| Compound | Space group | System | Theory | Remark | Result | experiment |
|---|---|---|---|---|---|---|
| ScAgCuGa | F-43m | - | LDA | - | density of states N(E) averaged over approximately E$_{F}$ ± 0.2 eV 0.369 states/eV per atom; mean Fermi speed 6.067 10⁵ m/s | - |
| Ca$_{2}$IrRhN$_{2}$ | Pmmm | - | LDA | - | density of states N(E) averaged over approximately E$_{F}$ ± 0.2 eV 0.404 states/eV per atom | - |
| Hf$_{2}$ZrN | Cmmm | - | r²SCAN | without LO-TO splitting | highest phonon wavenumber at q = 0 (without LO–TO splitting) 616 cm⁻¹ | - |
| Ca$_{4}$PBiO | I4mm | - | DD-r2SCANH | - | computed direct band gap 2.162 eV | - |
| Al2Se3 | Cc | +2% biaxial strain in the (001) plane, other dimensions held | r²SCAN | - | energy relative to the unstrained structure 4.211 meV atom⁻¹; mean in-plane stress σ$_{∥}$ (positive = tensile) 1.252 GPa | - |
| Ba2FeWO6 | Fm-3m | - | v2-sregTM | - | computed E$_{gap}$ 0.00 eV | - |
| Rb$_{2}$TiF$_{4}$Cl$_{2}$ | C2/m | - | SevenNet-0 (machine-learned potential) | - | K$_{0}$ 15 GPa | - |
| Li$_{5}$VO$_{5}$ | C2/m | - | vdW-DF-cx | - | E$_{f}$ -2.27 eV/atom | - |
| Li$_{2}$ReBr$_{5}$Cl | P1 | - | rVV10 | not the ground state; doubtful | electron band mass 1.77 mₑ | - |
| Ca$_{2}$HgO$_{3}$ | R$\bar{3}$m | - | r2SCAN0 | - | computed direct band gap 4.966 eV | - |
| TaO | R$\bar{3}$m | - | r²SCAN | - | density of states N(E) averaged over approximately E$_{F}$ ± 0.2 eV 0.403 states/eV per atom; mean Fermi speed 8.196 10⁵ m/s | - |
| Ta$_{2}$Ti$_{3}$C$_{2}$N$_{3}$ | P3m1 | lattice parameters set to Ta$_{2}$Mo$_{3}$C$_{2}$N$_{3}$ values | PBEsol | - | density of states N(E) averaged over approximately E$_{F}$ ± 0.2 eV 0.676 states/eV per atom; spin polarization near the Fermi level 3.51 %; largest single-site spin moment (m$_{max}$) 0.336 μB | - |
| GaAl$_{2}$PAs$_{2}$ | P3m1 | under biaxial strain of +2.4% in the (0001) plane | GFN1-xTB (tight binding) | - | volume per atom 22.9 A^3/atom | - |
| KLiHgSe$_{2}$ | I$\bar{4}$m2 | - | r²SCAN | - | volume per atom 26.0 A^3/atom | - |
| BaCrNiAs$_{2}$ | I$\bar{4}$m2 | under biaxial strain of +2.4% in the (100) plane | TASK | doubtful | density of states N(E) averaged over approximately E$_{F}$ ± 0.2 eV 0.479 states/eV per atom; spin polarization near the Fermi level 99.03 %; largest single-site spin moment (m$_{max}$) 3.433 μB | - |
| TiCuZnCd | Pmmm | - | HSE06 | - | density of states N(E) averaged over approximately E$_{F}$ ± 0.2 eV 0.373 states/eV per atom | - |
| TiNi$_{2}$ | Fd$\bar{3}$m | under uniaxial strain of +1.6% in the [001] direction | PET-OMAD-S (machine-learned potential) | - | volume per atom 12.2 A^3/atom | - |
| Ta2SiC | R-3m | on the lattice of Ta2GaC | r²SCAN | - | density of states N(E) averaged over approximately E$_{F}$ ± 0.2 eV 0.647 states/eV per atom; mean Fermi speed 5.223 10⁵ m/s; Drude plasma energy ħω_p averaged over directions 6.432 eV; Drude plasma frequency for light polarized in the basal plane 6.451 eV; c-axis Drude plasma frequency 6.392 eV; orientation-averaged ρλ product 7.554 10⁻¹⁶ Ω m² | - |
| zinc-blende ZnS | F-43m | +0.5% biaxial strain in the (111) plane | Stillinger-Weber (force field) | - | volume per atom 19.8 A^3/atom | unstrained ZnS (F-43m): volume 19.84 Å³/atom (diffraction) |
| MnAu2Ga | Fm-3m | +1.2% uniaxial strain along [110] | LDA | - | density of states N(E) averaged over approximately E$_{F}$ ± 0.2 eV 0.434 states/eV per atom; mean Fermi speed 7.367 10⁵ m/s; spin polarization near the Fermi level -17.05 %; largest single-site spin moment (m$_{max}$) 3.680 μB | - |
| ZnTe | - | under 6 GPa | TASK | - | computed direct band gap 3.110 eV | ZnTe (F-43m) at ambient pressure: band gap 2.26 eV |
| ordered In$_{0.75}$Al$_{0.25}$Sb$_{0.25}$As$_{0.75}$ | Pmm2 | - | HSE12+SOC | - | computed E$_{gap}$ 0.81 eV | - |
| ZrWGe | P$\bar{6}$2m | - | HSE06 | - | computed E$_{gap}$ 0.00 eV | - |
| W | P6/mmm | - | MS2 | - | volume per atom 16.0 A^3/atom | W (Im-3m): volume 15.85 Å³/atom (298 K, diffraction) |
| CaZn2 | Fd-3m | - | PBEsol | - | computed E$_{gap}$ 0.00 eV | - |
| InAl$_{2}$BP$_{4}$ | P3m1 | - | TM | - | volume per atom 19.2 A^3/atom | - |
| Cd$_{3}$Zn$_{3}$S$_{2}$Se$_{4}$ | P3m1 | - | MS-B86bl | - | direction-averaged hole mass m$_{h}$ (harmonic mean) 0.354 mₑ | - |
| La4BiSbO4 | Cmmm | - | SevenNet-l3i5 (machine-learned potential) | - | polycrystalline transverse sound velocity 1.813 km/s; Θ$_{D}$ (elastic) 211.5 K | - |
| RhSc$_{2}$AlS$_{6}$ | R$\bar{3}$ | - | LDA | doubtful | direction-averaged hole mass m$_{h}$ (harmonic mean) 0.765 mₑ | - |
| In$_{4}$Ga$_{2}$N$_{5}$As | P3m1 | - | PBEsol | - | computed E$_{gap}$ 0.00 eV | - |
| VBrCl | P3m1 | - | PBEsol+DMFT | not the ground state | largest persistent d-electron local moment in the paramagnet 2.981 μB; max. instantaneous d moment 3.062 μB | - |
| YOsGe$_{3}$ | I4mm | - | PET-OMat-S (machine-learned potential) | - | G$_{Hill}$ 33.19 GPa; VRH-averaged elastic modulus E 89.95 GPa; single-crystal elastic constant C11 140.7 GPa; single-crystal elastic constant C12 84.01 GPa; single-crystal elastic constant C13 80.33 GPa; single-crystal elastic constant C33 160.4 GPa | - |